Calculated properties

| formula | space group | case | theory | remark | result | experiment |
|---|---|---|---|---|---|---|
| ZnGaNi₂ | P6₃/mmc, no. 194 | - | GGA-PBEsol | - | C33 266.9 GPa; C44 35.19 GPa; ν (Hill average) 0.334; polycrystalline longitudinal elastic wave velocity vl 5.189 km/s; S-wave velocity of the polycrystalline material 2.593 km/s; elastic-constant Debye temperature TD 372.4 K | - |
| PdPt₃ | I4/mmm, no. 139 | - | EAM (force field) | - | average volume per atom 14.9 Å^3/atom | - |
| Ni₂Si (dinickel silicide) | Fm3̄m, no. 225 | on the lattice of Ir2Si | HSE06 | - | calculated energy band gap 0.00 eV | unstrained Ni2Si (Pnma): band gap 0 eV (metallic, no gap) |
| MgLaAg2Al | I-4m2 | - | PET-OMat-S (machine-learned potential) | - | ΔEf -0.29 eV/atom | - |
| ZrHfY | P3m1, no. 156 | - | GGA-PBEsol | - | ΔEf 0.14 eV/atom | - |
| Fe₆Mo₂CrSi₃ | Immm, no. 71 | - | LDA | - | calculated energy band gap 0.00 eV | - |
| PbSi₂Ge₃ | Imm2, no. 44 | - | HSE06 | - | average volume per atom 24.2 Å^3/atom | - |
| YLiI₄ | C2/m, no. 12 | - | r2SCAN+D3(BJ) | doubtful | electron band mass 0.88 m₀ | - |
| BiLa₂Sb₂ | Immm, no. 71 | - | HSE06 | - | lowest q = 0 optical phonon frequency ν_opt (minus sign if imaginary) 57.61 1/cm | - |
| LiScTe2 | P3m1 | - | TM | - | calculated energy band gap 0.80 eV | - |
| Mg₂SrP₂O₈ | R3̄, no. 148 | - | GGA-PBEsol | - | C33 68.20 GPa; C44 48.22 GPa; ν (Hill average) 0.218; polycrystalline longitudinal elastic wave velocity vl 6.238 km/s; S-wave velocity of the polycrystalline material 3.747 km/s; elastic-constant Debye temperature TD 551.4 K | - |
| ZrHfNiSi3 | Amm2 | - | HSE06 | - | ΔEf -0.51 eV/atom | - |
| CaSb₂TiO₆ | R3, no. 146 | - | GGA-PBEsol | without LO-TO splitting | ω_max(Γ) 675 1/cm | - |
| VMg₂N₃ | C2/c, no. 15 | - | GGA-PBEsol | - | lowest q = 0 optical phonon frequency ν_opt (minus sign if imaginary) -241.4 1/cm | - |
| HfZrTiS6 | Cm | +2.4% uniaxial strain along [010], other dimensions held | LDA | - | calculated energy band gap 0.40 eV | - |
| CoAsO₄ | C2/m, no. 12 | at 4 GPa | r2SCAN+D3(BJ) | - | unit-cell edge length a 9.750 Å; lattice parameter b 2.811 Å; c 4.818 Å; mass density 5.693 g/cm^3; nearest-neighbor distance averaged over all atoms 1.843 Å; shortest Co–neighbor distance in the first coordination shell 1.886 Å | - |
| ordered Mg₀.₆Zn₀.₄Se | C2/m, no. 12 | - | MACE-MPA-0 (machine-learned potential) | - | Hill-averaged shear modulus GH 38.17 GPa; E_VRH 95.80 GPa; ν (Hill average) 0.255; polycrystalline longitudinal elastic wave velocity vl 4.859 km/s; S-wave velocity of the polycrystalline material 2.786 km/s; elastic-constant Debye temperature TD 338.3 K | - |
| Mo₂CrLi₃O₆ | C2/m, no. 12 | - | GGA-PBEsol | not the ground state | lowest q = 0 optical phonon frequency ν_opt (minus sign if imaginary) 171.9 1/cm | - |
| BaLa2Pt | R3m | - | MACE-MPA-0 (machine-learned potential) | - | lowest q = 0 optical phonon frequency ν_opt (minus sign if imaginary) 26.72 1/cm | - |
| CuNi2Co | P4/mmm | - | r²SCAN | - | mass density 9.106 g/cm^3; nearest-neighbor distance averaged over all atoms 2.460 Å; average distance from Ni to its 12 nearest neighbors 2.495 Å; average distance from Cu to its 12 nearest neighbors 2.495 Å | - |
| rock-salt BaSe | Fm-3m | - | GGA-PBEsol | - | average volume per atom 35.1 Å^3/atom | volume 35.94 Å³/atom (diffraction) |
| Ag₂O (silver oxide) | Cmcm, no. 63 | - | r²SCAN | - | mass density 8.147 g/cm^3; nearest-neighbor distance averaged over all atoms 2.159 Å; average distance from Ag to its 2 nearest neighbors 2.183 Å | Ag2O (cubic, Pn-3m): density 7.2 g/cm³ (298 K) |
| Lu₄Ba₃O₉ | R3, no. 146 | +1.5% shear strain between [1-100] and [0001] | GGA-PBEsol | - | lowest q = 0 optical phonon frequency ν_opt (minus sign if imaginary) 32.84 1/cm; average electronic part of the relative permittivity 4.402; static refractive index n(0) averaged over directions 2.098 | - |
| Ti₂W₂Ta | I4/mmm, no. 139 | - | MACE-MPA-0 (machine-learned potential) | - | Hill-averaged shear modulus GH 46.22 GPa; E_VRH 122.8 GPa; C11 249.0 GPa; C12 89.47 GPa; C13 77.66 GPa; C33 138.8 GPa | - |
| Ni₅Cr | Cmmm, no. 65 | - | optB86b-vdW | - | magnetic moment per atom 0.24 Bohr magnetons per atom | - |
| Pb₃BaSe₄ | Cmmm, no. 65 | - | r²SCAN | doubtful | electron band mass 0.17 m₀ | - |
| In4PAs2Sb | R3m | - | GFN1-xTB (tight binding) | - | average volume per atom 29.2 Å^3/atom | - |
| Hg2ZnSe3 | P3m1 | - | HSE06 | - | calculated minimum vertical band gap 0.372 eV | - |
| GaK₄Br₅ | I4, no. 79 | +2% biaxial strain in the (001) plane | r²SCAN | - | unit-cell edge length a 10.56 Å; c 6.550 Å; mass density 2.846 g/cm^3; nearest-neighbor distance averaged over all atoms 3.169 Å; shortest Ga–neighbor distance in the first coordination shell 2.764 Å; maximum distance from Ga to its first-shell neighbors 3.299 Å | - |
| BiHfMg | P4/nmm, no. 129 | - | HSE06 | - | lowest q = 0 optical phonon frequency ν_opt (minus sign if imaginary) 68.32 1/cm | - |
| RbBeSb | P-6m2 | - | AM05 | - | elastic-constant Debye temperature TD 249.2 K | - |
| NbSc₂LiO₆ | R3, no. 146 | - | PBEsol0+SOC | - | calculated minimum vertical band gap 6.353 eV; Hill-averaged shear modulus GH 69.45 GPa; E_VRH 174.2 GPa; C11 259.8 GPa; C12 111.7 GPa; C13 50.27 GPa | - |